Computed values

MgMn4O8 [R-3m] was studied in PBE, where its density of states within about 0.4 eV of the Fermi energy equals 0.368 states/eV per atom, its electron spin polarization in an energy window around EF equals -95.92 % and its maximum local spin moment equals 2.422 μB.
HgCd2SeTe2 [I-4m2] was studied in PBE, where its V/N equals 34 A^3/atom.
Within AM05, orthorhombic MnFeNi2 [No. 47] ((001) in-plane biaxial strain of +2%, no out-of-plane cell relaxation) is found to have a density of states within about 0.4 eV of the Fermi energy of 0.967 states/eV per atom and a maximum local spin moment of 2.973 μB.
orthorhombic MgZnO2 [No. 26] was studied in LDA, where its V/N equals 11 A^3/atom.
ZrGeO4 [P4/nbm] was studied in PBE+U+D3(BJ)-ATM, where its lowest zone-center optical phonon frequency (negative if imaginary) equals 137.8 cm^-1.
InAlPSb [P3m1] was studied in rSCAN, where its density of states within about 0.2 eV of the Fermi energy equals 0.037 states/eV per atom.
Within r2SCAN, InGa2N3 [I-4m2] (+2% biaxial strain in the (001) plane) is found to have a V/N of 13 A^3/atom.
Within PET-OMAD-S (machine-learned potential), monoclinic Si7C4Ge3 [No. 8] (uniaxial strain ε = +1.5% along [001]) is found to have a V/N of 14 A^3/atom.
Within LDA, rhombohedral Sc2GaAlO6 [No. 146] is found to have an electron band mass of 0.61 mₑ.
Within optB88-vdW, GeSi3C4 [R3m] (remark: doubtful: it relaxed to a cell whose proportions differ from the given one's by over 8%) is found to have a V/N of 12 A^3/atom.
Within PBE+U, an atomically thin sheet of FeCoO4 (under an in-plane biaxial strain of +1%) (remark: doubtful) is found to have a work function of 7.0 eV.
tetragonal cadmium(II) oxide [No. 129] was studied in rVV10 (remark: doubtful), where its density of states within about 0.2 eV of the Fermi energy equals 0.148 states/eV per atom.
Within LDA, trigonal In5Ga3Se8 [No. 156] (remark: doubtful: it includes the strain energy of another functional's geometry) is found to have a heat of formation of -0.5 eV atom⁻¹.
Ga5AlN6 [Cm] (-2.4% uniaxial strain along [010]) was studied in HSE06@PBE, where its calculated min. direct gap equals 3.265 eV.
rhombohedral Sc2MnFeO6 [No. 146] was studied in PBE, where its V/N equals 11 A^3/atom.
Within rev-vdW-DF2, trigonal silicon carbide [No. 156] is found to have a lattice parameter along the a axis of 2.743 Å, a unit-cell parameter c of 10.15 Å, a density ρ of 3.022 g/cm³, a mean nearest-neighbour distance of 1.809 Å and a minimum nearest-neighbour distance for Si of 1.805 Å. When SiC (phase not stated) is measured, the density is 3.2 g/cm³ (fiber).
rhombohedral SrSnO2 [No. 160] was studied in PW91, where its calculated min. direct gap equals 2.452 eV.
Within PET-OMat-S (machine-learned potential), tetragonal Fe3MnPtNi [No. 99] (-0.75% equibiaxial strain in (001)) is found to have an energy relative to the unstrained structure of 1.183 meV atom⁻¹ and a half-trace of the in-plane stress tensor (compression negative) of -2.182 GPa.
MgHgZn6S8 [P3m1] was studied in PBEsol, where its electron band mass equals 0.18 mₑ.
Within PBE+U, tetragonal Na2CaV2O7 [No. 139] is found to have a heat of formation of -2.4 eV atom⁻¹.
Within PBE, cubic Fe5Mo3 [No. 229] (+2.4% equibiaxial strain in (111)) is found to have a net magnetic moment μ of 1.2 μ_B/atom.
monoclinic Hf5As5O2 [No. 12] was studied in MACE-MPA-0 (machine-learned potential), where its heat of formation equals -1.4 eV atom⁻¹.
Within r2SCAN, monoclinic NiMnV2O7 [No. 5] is found to have a calculated band gap of 0.2 eV.
Within PET-OMat-S (machine-learned potential), TiAl3-type TaPd3 is found to have a heat of formation of -0.5 eV atom⁻¹. Experiment gives TaPd3 (I4/mmm) a formation enthalpy of -144.4 kJ/mol, or -0.3742 eV/atom (direct synthesis calorimetry at 1473 K).